Computed values

| crystal | symmetry | case | method | remark | result | experiment |
|---|---|---|---|---|---|---|
| trigonal CaV<sub>2</sub>As<sub>2</sub> | No. 164 | - | DFT-PBE | - | density of states within about 0.2 eV of the Fermi energy 0.481 states/eV per atom; arithmetic mean of the Voigt and Reuss shear moduli 35.39 GPa; isotropic Young's modulus in the Voigt–Reuss–Hill (VRH) scheme 93.13 GPa; elastic constant C<sub>11</sub> 136.6 GPa; elastic constant C<sub>12</sub> 77.66 GPa; elastic constant C<sub>13</sub> 46.32 GPa | - |
| trigonal Cu<sub>2</sub>GaAlO<sub>4</sub> | No. 164 | - | DFT (r2SCAN) | - | calculated largest gap near E<sub>F</sub> 1.711 eV; calculated energy separation between the highest filled and lowest empty states 1.711 eV | CuAl0.5Ga0.5O2 (alloy, R-3m): band gap 2.84 eV (optical absorption) |
| orthorhombic Rb<sub>2</sub>S | No. 62 | neutral missing S atom (V<sub>S</sub>), sulfur-rich, 24 atoms/cell | PET-OMat-S+D3(BJ) (machine-learned potential) | - | energy of formation 4.19 eV | - |
| monoclinic NbAs<sub>2</sub>(100) slab | No. 12 | thickness t = 12.2 Å | DFT-PBEsol | - | electron work function 4.69 eV | - |
| rhombohedral TaSeS | No. 160 | freestanding sheet, 1L nanosheet | PBE+D3(BJ) | - | density of states within about 0.2 eV of the Fermi energy 0.795 states/eV per atom | - |
| trigonal Sr<sub>3</sub>ZrTi<sub>2</sub>O<sub>9</sub> | No. 164 | neutral antisite Zr on the Ti sublattice (Zr<sub>Ti</sub>), 30-atom simulation cell, with respect to the elemental phases | DFT (LDA) | doubtful | energy of formation 0.02 eV | - |
| rhombohedral RhCo(11-20) slab | No. 166 | thickness t = 5.3 Å | DFT-PBE | - | surface energy γ 2.22 J m-2 | - |
| Hf2Zr2SiGe3O16 | P-4m2 | - | DFT-PBEsol | - | volume 11.4 Å^3/atom | - |
| xenotime YPO4 | I41/amd | (110) surface, 4.9 Å film | PBE0 | - | calculated smallest direct gap 6.814 eV | bulk YPO4 (I41/amd): optical gap 8.55 eV (powder, 7 K, exciton peak in VUV luminescence excitation spectrum) |
| orthorhombic In<sub>4</sub>AlGaP<sub>4</sub>As<sub>2</sub> | No. 21 | - | DFT (LDA) | - | compression modulus 72 GPa | - |
| zinc-blende SnC | F-43m | - | vdW-DF-cx | - | calculated bandgap 0.69 eV | - |
| MgGeN2 | R-3m | C substituting for N, 1 in 14 | DFT-PBEsol | - | energy of substitution 3.83 eV | - |